First-principles data

LDA predicts that GeSi5 (C2/m) has a volume of 20.1 Å³/atom.

GGA-PBEsol predicts that Pt9GaSn2 (P-3m1) has a volume of 15.6 Å³/atom.

GGA-PBEsol gives Cr2VTe4 (C2/m) a volume of 23.8 Å³/atom.

SevenNet-0 (machine-learned potential) predicts that Ag4IBr3 (Pm-3m) has a volume of 26.1 Å³/atom.

WC gives technetium (Fm-3m) a volume of 14.2 Å³/atom. In the lab, Tc (P63/mmc) shows a volume of 14.30 Å³/atom (diffraction).

PET-OMat-S (machine-learned potential) predicts that FeCoB2 (Pmc21) has a volume of 7.8 Å³/atom.

PBE+D3(BJ) predicts that TaW2ZrSe5S3 (Pm) has a volume of 20.3 Å³/atom.

GFN1-xTB (tight binding) predicts that GaAl2As3 (I-4m2) has a volume of 22.4 Å³/atom.

revPBE predicts that LaLuTaAsO8 (Cm) has a volume of 13.1 Å³/atom.

SCAN gives Sr2MoCrO6 (P4/mmm) (remark: not the ground state; doubtful) a volume of 12.0 Å³/atom.

LDA predicts that Ag3CrO4Cl (P4/nmm) has a volume of 14.5 Å³/atom. Experimentally, it has a volume of 16.10 Å³/atom (293 K, diffraction).

GGA-PBEsol predicts that vacancy-ordered double perovskite Cs2TeBr6 (Fm-3m) has a volume of 35.8 Å³/atom. In experiments on it, the volume is 35.71 Å³/atom (diffraction).

GGA-PBEsol gives InBN2 (P3m1) a volume of 10.4 Å³/atom.

MACE-MPA-0 (machine-learned potential) gives Fe12Pt2SiGe (I4/mmm) a volume of 12.4 Å³/atom.

GGA-PBE predicts that Pd2BiSb (P-6m2) has a volume of 22.2 Å³/atom.

MACE-MPA-0 (machine-learned potential) gives Zr3C2N (P6322) a volume of 12.7 Å³/atom.

r²SCAN+D3(BJ)-ATM predicts that WVS4 (C2/m) has a volume of 17.7 Å³/atom.

PET-OMAD-S (machine-learned potential) predicts that In2AsSb (P3m1) has a volume of 31.4 Å³/atom.

CHGNet 0.3.0 (machine-learned potential) predicts that FeNiB2 (Amm2) has a volume of 8.0 Å³/atom.

MACE-MPA-0 (machine-learned potential) predicts that SnGe2SeTe2 (P3m1) has a volume of 28.7 Å³/atom.

GGA-PBE predicts that Pt2AgZn (P4/mmm) has a volume of 15.6 Å³/atom.

PET-MAD-S 1.6+D3(BJ) (machine-learned potential) gives WSeTe (P-3m1) a volume of 23.0 Å³/atom.

GGA-PBEsol gives PdNiGe2 (Pmn21) a volume of 14.6 Å³/atom.

GGA-PBE gives Ga3Al4PAs6 (Cm) a volume of 23.2 Å³/atom.

PET-MAD-S 1.6 (machine-learned potential) gives HfTi3N2 (Amm2) a volume of 13.1 Å³/atom.

GGA-PBE gives rock-salt HfN (Fm-3m) a volume of 11.7 Å³/atom. Experiment gives it a volume of 11.53 Å³/atom (diffraction).

GGA-PBE predicts that TiCo (R-3m) has a volume of 13.2 Å³/atom.

GGA-PBEsol gives cubic cesium hexaiodozirconate a volume of 42.7 Å³/atom.

MACE-MPA-0 (machine-learned potential) predicts that YSc2Al3N6 (Cm) has a volume of 11.2 Å³/atom.

optB88-vdW predicts that NiRu3Si8 (Pm-3m) has a volume of 15.2 Å³/atom.

SevenNet-0 (machine-learned potential) predicts that Al2SbAs (P-4m2) has a volume of 26.5 Å³/atom.

GFN1-xTB (tight binding) gives Ga5AlN6 (P31m) a volume of 12.8 Å³/atom.